- CaCu<sub>2</sub>Zn<sub>2</sub> (No. 139): r2SCAN+SOC density of states within about 0.2 eV of the Fermi level 0.396 states/eV per atom
- 2H-tungsten diselenide, [1-100], [11-20] shear strain component = +4.5%: rev-vdW-DF2 energy relative to the unstrained cell 9.983 meV/atom, shear stress 3.409 GPa
- SnGe<sub>4</sub> (No. 12): GFN1-xTB (tight binding) volume 25.7 Å³/atom
- MoPd2 (I4/mmm): r2SCAN meta-GGA density of states within about 0.2 eV of the Fermi level 0.852 states/eV per atom, mean Fermi velocity 2.106 10⁵ m/s, Drude plasma energy (mean over directions) 2.949 eV, Drude plasma energy (in the basal plane) 2.675 eV, Drude plasma energy (along c) 3.431 eV, resistivity times mean free path, ρλ (mean over directions) 17.43 10⁻¹⁶ Ω m²
- 2H-CuAlO2 (P63/mmc): r2SCAN meta-GGA lattice constant a 2.845 Å, lattice constant c 11.29 Å, density 5.140 g/cm³, mean distance to the nearest neighbour 1.872 Å, shortest distance from O to its first shell of neighbours 1.861 Å, longest distance from O to its first shell of neighbours 1.904 Å; vs measured: a = 2.863, c = 11.314 Å (delafossite, 2H); CuAlO2 (delafossite, R-3m): density = 5.06 g/cm³
- rhombohedral LaFeO3 (R-3c), +2.4% biaxial strain in the (0001) plane, other dimensions held: AM05 net moment 0.79 μB/atom; vs measured: unstrained LaFeO3 (orthorhombic perovskite, Pnma): saturation moment per atom = 0.0088 μB (single crystal, in a saturating field, weak ferromagnetic moment of canted antiferromagnet, bulk)
- K2SbO3F (I4mm): SevenNet-0 (machine-learned potential) volume 15.8 Å³/atom
- ScCo<sub>2</sub>ZnGe<sub>2</sub> (No. 164): DFT (PBEsol) theoretical band gap 0.00 eV
- HfCuIn (No. 186): r2SCAN+SOC volume 18.5 Å³/atom
- BeHg3S4 (I-42m), -1% biaxial strain in the (001) plane: HISS volume 21.8 Å³/atom
- Cs2B2ZrO6 (R-3m): HSE06 hybrid DFT density 4.290 g/cm³, mean distance to the nearest neighbour 1.737 Å, lattice constant a 5.356 Å, lattice constant c 22.18 Å, mean distance from the Cs site to its 9 nearest neighbours 3.123 Å
- Au<sub>3</sub>AsSe<sub>4</sub> (No. 215): HSE06 hybrid DFT density of states within about 0.2 eV of the Fermi level 0.385 states/eV per atom
- Ba2SnO4 (Fddd): DFT (PBEsol) elastic Debye temperature 239.8 K
- In<sub>2</sub>AlGaTe<sub>4</sub> (No. 121): r2SCAN meta-GGA energy of formation -0.41 eV/atom
- BaLa<sub>2</sub>ZnS<sub>5</sub> (No. 140): r2SCAN+D4 volume 24.1 Å³/atom; vs measured: volume = 24.20 Å³/atom (diffraction)
- CaLaRuCu (No. 38): MACE-MPA-0 (machine-learned potential) (remark: without LO-TO splitting) top optical phonon 179 cm-1